Calculated properties

With MACE-MPA-0 (machine-learned potential), we obtain for CoCuIn [P3m1] an elastic stiffness c44 of 32.78 GPa, a polycrystalline Poisson's ratio ν (Hill average) of 0.398, a vL (polycrystal) of 4.116 km s⁻¹, a polycrystalline transverse sound velocity of 1.694 km s⁻¹ and a ΘD (elastic) of 233.6 K.
With DFT (LDA), we obtain for NbWCN [Pmn21] a calculated density of 12.17 g/cm3 and an average nearest-neighbour interatomic distance of 2.170 angstrom.
With DFT-PBEsol, we obtain for ScYN2 [P3m1] a volume per atom of 15.1 Å³ per atom.
With LAK, we obtain for RuNbO4 [P21/c] a total magnetic moment per atom of 0.17 μ_B/atom.
With DFT-PBE, we obtain for B2 RuV [Pm-3m] a volume per atom of 13.5 Å³ per atom. In experiments on it, the volume is 13.37 Å³/atom (diffraction).
Calculations on BaSrIrO4 [I4mm] (+2.4% (001) biaxial strain) with DFT (r2SCAN) yield a volume per atom of 15.1 Å³ per atom.
Calculations on YSc4In3N8 [Pm] (+1% (001) biaxial strain) with hybrid DFT (HSE06) yield a calculated band gap of 2.29 eV.
With HSE06@PBE, we obtain for zirconium(IV) sulfide (ZrS2) [Pca21] a calculated band gap of 1.89 eV. In the lab, ZrS2 (phase not stated) shows a band gap of 1.68 eV (single crystal, 298 K, indirect, E perpendicular to c, optical transmission).
Calculations on FeCoNi2 [F-43m] with DFT-PBEsol yield a unit-cell parameter a of 5.565 angstrom, a calculated density of 8.949 g/cm3 and an average nearest-neighbour interatomic distance of 2.410 angstrom.
Calculations on MnGe3S2Se2 [Imm2] with DFT (LDA) yield a total magnetic moment per atom of 0.62 μ_B/atom.
Calculations on Cr3Ni9Ga4 [Pm-3m] with DFT-PBE yield a largest on-site spin moment of 2.750 μ_B.
Calculations on Cs2SnCoO3 [Pnma] with DFT (r2SCAN) yield a total magnetic moment per atom of 0.43 μ_B/atom.
With DFT-PBEsol, we obtain for CsRbGeI6 [F-43m] (remark: doubtful) an elastic stiffness c11 of 9.81 GPa, an elastic stiffness c12 of 12.85 GPa and an elastic stiffness c44 of 7.26 GPa.
Calculations on a freestanding sheet of GeYSbSe4 with DFT-PBE yield an electron affinity (EA) of 4.55 eV.
Calculations on ordered ZnS0.5Se0.5 [R-3m] with DFT-PBE yield a calculated density of 5.585 g/cm3, an average nearest-neighbour interatomic distance of 2.599 angstrom, a unit-cell parameter a of 3.695 angstrom, a length of lattice vector c of 18.25 angstrom and a mean distance between the zinc site and the 6 closest atoms of 2.620 angstrom.
With DFT-PBEsol, we obtain for PbSi3C2Ge2 [P3m1] a volume per atom of 16.2 Å³ per atom.
With SCAN, we obtain for In2Pb [Fm-3m] (cell parameters taken from Mg2Pb) a mean Fermi velocity ⟨vF⟩ of 10.33 10⁵ m/s.
Calculations on HfNbO4 [P21] with DFT (r2SCAN) yield a calculated density of 8.339 g/cm3, an average nearest-neighbour interatomic distance of 2.062 angstrom, a unit-cell parameter a of 5.057 angstrom, a cell parameter along the b axis of 5.084 angstrom, a length of lattice vector c of 5.298 angstrom and a lattice angle β of the conventional cell of 101.4 deg.
With PET-OMAD-S+D3(BJ) (machine-learned potential), we obtain for AuAgTe4 [P2/c] (remark: doubtful: it relaxed to a cell whose proportions differ from the given one's by over 8%) a volume per atom of 24.4 Å³ per atom. In the lab, it shows a volume of 27.81 Å³/atom (diffraction).
With DFT (LDA), we obtain for niobium monophosphide (NbP) [I41md] (-3% [110] uniaxial strain) a volume per atom of 15.3 Å³ per atom.
With MACE-MPA-0+D3(BJ) (machine-learned potential), we obtain for spinel cadmium aluminum oxide a volume per atom of 10.6 Å³ per atom.
Calculations on AgInSnO4 [Pmc21] with SevenNet-l3i5 (machine-learned potential) yield a volume per atom of 13.8 Å³ per atom.
Calculations on KLaTe2 [R-3m] (+3% axial strain along [1-100] at fixed cross-section) with revPBE yield a calculated Eg (direct) of 2.243 eV.
Calculations on ordered Sn0.5Ge0.5N [Ima2] (-2.25% (001) biaxial strain) with vdW-DF-C09 yield a reciprocal of the direction-averaged inverse hole effective mass of 0.534 m_0, a strain energy per atom of 10.72 meV/atom and a mean biaxial stress (tension positive) of -5.564 GPa.
Calculations on nickel phosphorus triselenide (NiPSe3) [R-3] with rev-vdW-DF2 (remark: not the ground state) yield a calculated density of 5.266 g/cm3, an average nearest-neighbour interatomic distance of 2.306 angstrom, a unit-cell parameter a of 6.156 angstrom, a length of lattice vector c of 18.83 angstrom and a mean distance between the nickel site and the 6 closest atoms of 2.492 angstrom.
With DFT-PBE, we obtain for TiMoN2 [P63/mmc] (-3% (0001) biaxial strain) a mean density of states in a window of roughly ±0.2 eV centred on EF of 0.567 states/eV per atom, a strain energy per atom of 39.08 meV/atom and a mean biaxial stress (tension positive) of -22.30 GPa.
With PBE+D3(BJ), we obtain for ordered InSbSe0.5Te2.5 [Cm] (cell parameters taken from Bi2Sb2SeTe5) an average nearest-neighbour interatomic distance of 2.854 angstrom and a mean distance between the indium site and the 5 closest atoms of 2.965 angstrom.
With BLYP, we obtain for Sc2In2GaN5 [R3m] (+1.5% biaxial strain in the (0001) plane) a volume per atom of 12.7 Å³ per atom.
With DFT (r2SCAN), we obtain for ordered IrPtGe0.5Si1.5 [Pm] a formation energy per atom of -0.70 eV per atom.
Calculations on ordered SnS0.5Se0.25Te0.25 [Pm] with rev-vdW-DF2 yield a formation energy per atom of -0.47 eV per atom.
Calculations on Cd5Pb3Te8 [Cm] with PBE+D3 yield a volume per atom of 35.0 Å³ per atom.
Calculations on Cr2PtSe2Te4 [P3m1] (+3% biaxial strain in the (0001) plane) with rev-vdW-DF2 yield a unit-cell parameter a of 3.963 angstrom, a length of lattice vector c of 16.14 angstrom, a calculated density of 7.317 g/cm3, an average nearest-neighbour interatomic distance of 2.647 angstrom, a shortest Te nearest-neighbour distance of 2.689 angstrom and a maximum distance from Te to its first-shell neighbors of 2.745 angstrom.